Formula	Space group	System	experiment	Theory	Remark	Result
Zn₂SnSiO₆	R3	-	-	MACE-MPA-0 (machine-learned potential)	-	lowest optical phonon at the zone centre (negative if imaginary) 95.14 cm⁻¹
K₂AgI₃	P-3m1	-	-	DFT (PBEsol)	-	density 4.311 g/cm³; mean distance to the nearest neighbour 3.258 Å; lattice constant a 4.625 Å; lattice constant c 11.79 Å; mean distance from the I site to its 6 nearest neighbours 3.325 Å
BaSrHf₂O₆	P4/mmm	+2.4% axial strain in the [001] direction	-	DFT (PBEsol)	-	energy relative to the unstrained cell 7.397 meV/atom; uniaxial stress, positive in tension 6.988 GPa
TaNbP₂	Pmm2	-	-	DFT (PBEsol)	-	volume 15.5 Å³ per atom
SnSi3CGe3	Cm	+1.5% biaxial strain in the (100) plane	-	DFT (PBEsol)	-	energy relative to the unstrained cell 5.445 meV/atom; mean in-plane stress, positive in tension 2.955 GPa
TiHfGe₂	P-6m2	-	-	DFT (PBEsol)	-	transverse speed of sound in a polycrystal 2.583 km/s; elastic Debye temperature 332.8 K
Fe₃CoPt₃	Cm	-	-	DFT (PBE)	-	calculated band gap 0.00 eV
CoPtGeSi	Pmm2	-	-	WC	doubtful	spin polarisation near the Fermi level -46.63 %
In₅AlAs₆	Cm	+3% axial strain in the [100] direction	-	DFT (r2SCAN)	-	energy relative to the unstrained cell 6.638 meV/atom; uniaxial stress, positive in tension 2.564 GPa
Ga2PCl	Pmn21	-	-	rev-vdW-DF2	-	density 3.742 g/cm³; mean distance to the nearest neighbour 2.422 Å; lattice constant a 3.589 Å; lattice constant b 10.12 Å; lattice constant c 5.034 Å; mean distance from the P site to its 3 nearest neighbours 2.381 Å
VSnSe₄	P2/m	+2.4% axial strain in the [001] direction	-	DFT (LDA)	-	net moment 0.07 μB per atom
Bi2Te3	R-3m	-0.75% biaxial strain in the (0001) plane	unstrained Bi2Te3 (R-3m): band gap 0.14 eV (300 K, optical absorption)	HSE06@PBE	-	calculated band gap 0.56 eV
Co₃Cd₄	C2/m	-	-	DFT (r2SCAN)	-	net moment 0.69 μB per atom
ZnTe	P6₃mc	+2% (0001) biaxial strain	unstrained ZnTe (F-43m): band gap 2.26 eV	DFT (PBEsol)	-	calculated smallest direct gap 1.038 eV
TaNbO5	P21/m	-	-	DFT (PBEsol)	-	shortest distance from Ta to its first shell of neighbours 1.874 Å; longest distance from Ta to its first shell of neighbours 2.194 Å
SiGe	P3m1	-0.5% axial strain in the [1-100] direction	Si0.5Ge0.5 (alloy, amorphous): optical gap 1.45 eV (film, hydrogenated a-Si,Ge:H, about 50 at.% Ge, glow discharge, Tauc plot)	DFT (LDA)	-	calculated band gap 0.17 eV
TiCrC	R3m	-	-	MACE-MPA-0 (machine-learned potential)	-	shear modulus (Hill average) 54.58 GPa; Young's modulus (Hill average) 147.2 GPa; elastic constant C11 310.4 GPa; elastic constant C12 123.5 GPa; elastic constant C13 128.5 GPa; elastic constant C33 159.7 GPa
Ga7N4P3	R3m	+3% uniaxial strain along [0001], other dimensions held	-	DFT (PBEsol)	-	mean distance to the nearest neighbour 2.083 Å; shortest distance from P to its first shell of neighbours 2.256 Å; longest distance from P to its first shell of neighbours 2.427 Å
α-Sn	Fd-3m	-	C11 69 GPa (inelastic neutron scattering), C12 29.3 GPa (inelastic neutron scattering), C44 36.2 GPa (gray tin, 300 K); Sn (tetragonal, I41/amd): shear modulus 18.4 GPa; Sn (β, I41/amd): Young's modulus 54 GPa	DFT (r2SCAN)	-	density of states within about 0.2 eV of the Fermi level 0.031 states/eV per atom; shear modulus (Hill average) 25.21 GPa; Young's modulus (Hill average) 63.41 GPa; elastic constant C11 67.15 GPa; elastic constant C12 31.87 GPa; elastic constant C44 32.02 GPa
In2Ga2PSb3	Amm2	+2.4% biaxial strain in the (001) plane	-	PBE+D3	-	calculated band gap 0.00 eV
LuCoMnO₄	R3m	-	-	DFT (PBE)	-	lattice constant a 3.449 Å; lattice constant c 24.77 Å; density 6.887 g/cm³; mean distance to the nearest neighbour 1.985 Å; shortest distance from O to its first shell of neighbours 1.916 Å; longest distance from O to its first shell of neighbours 2.039 Å
Sr2MnVO6	C2/m	-	-	DFT (r2SCAN)	-	net moment 0.00 μB per atom
BaSrZr₂O₆	Amm2	-	-	DFT (PBEsol)	-	lattice constant a 8.309 Å; lattice constant b 5.877 Å; lattice constant c 5.894 Å; density 5.808 g/cm³; mean distance to the nearest neighbour 2.207 Å; shortest distance from Sr to its first shell of neighbours 2.689 Å
osbornite (TiN)	-	+1% axial strain in the [111] direction	-	GFN1-xTB (tight binding)	without LO-TO splitting	top optical phonon 279 cm⁻¹
CuAsSe2	R3m	-	-	DFT (PBEsol)	-	volume 23.1 Å³ per atom
Ti₄ZrN₅	R-3m	-	-	PET-OMat-S (machine-learned potential)	-	bulk modulus 263 GPa
CaH₂	Fm-3m	-	-	PET-OMat-S+D3(BJ) (machine-learned potential)	-	lowest optical phonon at the zone centre (negative if imaginary) 727.9 cm⁻¹
HfNF	F-43m	-	-	vdW-DF-C09	without LO-TO splitting	top optical phonon 538 cm⁻¹
Li₂TeO₃	Cc	+1% (100) biaxial strain	-	DFT (LDA)	-	lattice constant a 5.406 Å; lattice constant b 9.344 Å; lattice constant c 6.171 Å; density 4.423 g/cm³; mean distance to the nearest neighbour 1.913 Å; shortest distance from O to its first shell of neighbours 1.888 Å
PbZnSSe	P3m1	in the PbCdSSe lattice	-	HSEsol	-	calculated band gap 1.54 eV
CdZnSSe	P3m1	+2% (0001) biaxial strain	-	Stillinger-Weber (force field)	-	volume 24.2 Å³ per atom
Sc₃InAlN₅	R3m	+3% (0001) biaxial strain	-	DFT (PBEsol)	doubtful	energy relative to the unstrained cell 27.75 meV/atom